DFT results

SevenNet-l3i5 (machine-learned potential) predicts that o-HfO<sub>2</sub> (space group Pca2<sub>1</sub>, no. 29) has an atomic volume of 11.3 Å^3/atom. As measured, HfO2 (P21/c) has a volume of 11.53 Å³/atom (diffraction). DFT-r2SCAN gives the neutral Pb<sub>Ge</sub> defect (site 4 of 5) in orthorhombic PbGe<sub>7</sub> (space group Pmm2, no. 25) (32-atom cell) a mean outward displacement of first-shell atoms from the defect site of 0.175 Å and a max. displacement of host atoms of 0.192 Å.